r2SCAN run on trigonal Zr6C2B (P-31m), in the Zr6C2N lattice finished: ρ(300 K) = 36 uOhm cm
Vashishta (force field) run on hexagonal SiO2 (silica) (P6_322), +2.25% [11-20]/[1-100] shear strain finished: total energy per atom referenced to zero strain = -0.863 meV/atom, shear stress component = 0.750 GPa
WC run on MgGa4O7 (C2/c) finished: hole effective mass (harmonic mean over directions) = 1.368 m0
HSE06 run on monoclinic Al3InNP2As (Pm) (remark: doubtful: it includes the strain energy of another functional's geometry) finished: alloy formation enthalpy from the Pm parent compounds Al4NP2As and In4NP2As = 31.27 meV/atom
PBEsol run on orthorhombic LaYPdGa (Amm2) finished: electronic DOS in a window of about ±0.2 eV centered on the Fermi energy = 0.811 states/eV per atom, average electron speed at the Fermi level = 2.789 10⁵ m/s, VRH shear modulus G = 21.76 GPa, Hill-averaged Young's modulus = 59.25 GPa, directionally averaged bare plasma frequency = 2.800 eV, direction-averaged ρλ = 21.67 10⁻¹⁶ Ω m²
PBEsol run on orthorhombic LaAuInGa2 (Imm2) (remark: without LO-TO splitting) finished: highest phonon wavenumber at q = 0 (without LO–TO splitting) = 226 cm-1
HSE06 run on tetragonal Y3Ru2Au (P4/mmm) finished: ΔH_f = -0.6 eV atom⁻¹
PBEsol run on rhombohedral CdInAsS (R3m) finished: VRH shear modulus G = 22.24 GPa, Hill-averaged Young's modulus = 59.10 GPa, C11 = 93.81 GPa, C12 = 42.62 GPa, C13 = 36.26 GPa, C33 = 98.81 GPa
Tersoff (force field) run on Si7C (Pmm2), +1.2% uniaxial strain along [010] finished: mean atomic volume = 17 Å3/atom
GFN1-xTB (tight binding) run on monoclinic Sn2Si3Ge3 (Pm) finished: maximum zone-centre vibrational frequency of the computational cell = 387.1 cm-1, alloy formation enthalpy from the R3m parent compounds SnGe3 and SnSi3 = -58.58 meV/atom
N12 run on rhombohedral AgZn2Ga (R3m), +1.12% [1-100]/[11-20] shear strain finished: electronic DOS in a window of about ±0.2 eV centered on the Fermi energy = 0.281 states/eV per atom, average electron speed at the Fermi level = 10.07 10⁵ m/s, total energy per atom referenced to zero strain = 0.184 meV/atom, shear stress component = 0.248 GPa
PET-OMat-S (machine-learned potential) run on Ti4GeC2S (P-6m2) finished: C44 = 129.3 GPa, isotropic Poisson ratio (VRH) = 0.218, aggregate compressional wave velocity V_P = 7.804 km/s, polycrystalline shear wave velocity = 4.688 km/s, θ_D^el = 656.8 K
r2SCAN run on trigonal EuMn2As2 (P-3m1) (remark: not the ground state; doubtful) finished: mean atomic volume = 23 Å3/atom
LDA run on Ba6Sn2PbGe3 (C2) finished: calculated energy gap = 0.0 eV
r2SCAN+SOC run on tetragonal Ti3In (P4/mmm) finished: electronic DOS in a window of about ±0.2 eV centered on the Fermi energy = 1.294 states/eV per atom, average electron speed at the Fermi level = 2.446 10⁵ m/s
HSE06 run on Mg3Sb2O8 (R-3m) finished: calculated energy gap = 3.2 eV
PBEsol run on rhombohedral InGa3TiSb5 (R3m) finished: electronic DOS in a window of about ±0.2 eV centered on the Fermi energy = 0.412 states/eV per atom, spin polarization near the Fermi level = 82.95 %, highest spin magnetic moment among all atomic sites = 0.813 μ_B
HSE06 run on cubic Al3InAs4 (P-43m) finished: calculated energy gap = 2.2 eV
r2SCAN+rVV10 run on triclinic FeC2N2S2 (P-1) (remark: doubtful: the cell isn't fully relaxed) finished: mean atomic volume = 16 Å3/atom [expt.: FeC2N2S2 (C2/m): volume = 16.92 Å³/atom (10 K, diffraction)]
G0W0+BSE run on spinel cadmium aluminate finished: index of refraction at 589 nm (excitons included) = 1.877
rev-vdW-DF2 run on trigonal Al2Se3 (aluminum selenide) (P3m1) finished: calculated energy gap = 1.4 eV [expt.: Al2Se3 (α): band gap = 3.1 eV]
r2SCAN+D4 run on tetragonal Ga3AlP4 (I-42m) finished: low-frequency dielectric constant = 11
PBEsol run on rock-salt zinc sulfide (Fm-3m) finished: maximum zone-centre vibrational frequency of the computational cell = 271.9 cm-1
PBEsol run on MgSnPAs (Cc) finished: m_e* = 0.09 m0